Simulation summary

| Crystal | Symmetry | System | Method | Remark | net spin moment [Bohr magnetons per atom] | experiment |
|---|---|---|---|---|---|---|
| MnFe2Co | Pmmm | - | DFT-LDA | - | 2.0 | - |
| Cr2S2Se | - | atomically thin sheet, two monolayers stacked with a 180° twist, sulfur above chromium | PBE+D3(BJ) | - | 0.9 | - |
| LaCeCu2Sn2 | P-3m1 | superlattice period 1 + 1 | DFT (PBEsol) | - | 0.1 | - |
| LaCoNiGe2 | P4/mmm | 2 + 2 superlattice | vdW-DF-C09 | doubtful | 0.1 | - |
| TiWCo4Al2 | P4/mmm | superlattice period 2 + 2 | DFT (PBE) | - | 0.5 | - |
| CrFe | Pm-3m | 1 + 1 superlattice | r2SCAN meta-GGA | doubtful | 1.0 | Fe0.5Cr0.5 (alloy, Im-3m): saturation moment per atom 0.93 μB (saturation magnetisation at 0 K) |
| HfCrN2 | P-3m1 | - | DFT-LDA | - | 0.6 | - |
| VNbO4 | I-4m2 | - | DFT (PBE) | - | 0.3 | - |
| CoIr | P-3m1 | 2 + 2 superlattice | r2SCAN meta-GGA | - | 1.0 | - |
| infinite-layer CaFeO2 | P4/mmm | - | DFT (PBEsol) | - | 0.7 | - |
| CoRuO3 | R3c | - | r2SCAN meta-GGA | not the ground state | 1.0 | - |
| CeYCu2Zn2P4 | Pm | superlattice period 1 + 1 | DFT-LDA | - | 0.1 | - |
| Sc2TaNbRu2Fe2 | P4mm | superlattice period 1 + 1 | DFT-LDA | - | 0.0 | - |
| CoNiCu2 | P4mm | - | RPBE | - | 0.5 | - |
| MoWRu4Co2 | P-6m2 | superlattice period 2 + 2 | DFT-LDA | - | 0.3 | - |
| vanadium ditelluride | - | atomically thin sheet, bilayer, parallel stacking, Te over V | PW91 | - | 0.3 | - |
| Pb4MnFeSe4Te2 | P3m1 | 1 + 1 superlattice | DFT (PBE) | - | 0.7 | - |
| Co2Ir2NiCu3 | P2 | 1 + 1 superlattice | DFT (PBE) | - | 0.6 | - |
| MnFeCo2Pt2Ni2 | P4/mmm | superlattice period 2 + 2 | DFT (PBE) | - | 1.4 | - |
| vanadium disulfide | - | atomically thin sheet, bilayer, 180° twist, S on top of S | DFT (PBEsol) | - | 0.2 | - |
| Y2MnNiCo2 | Pmma | superlattice period 1 + 1 | DFT (PBEsol) | - | 0.5 | - |
| NaCuIn2I8 | P3m1 | superlattice period 1 + 1 | DFT-LDA | - | 0.0 | - |
| SrFeO2 | P4/mmm | - | DFT (PBEsol) | - | 0.7 | - |
| MnPtTeSe | Pmma | superlattice period 1 + 1 | HSE06 hybrid DFT | not the ground state | 1.1 | - |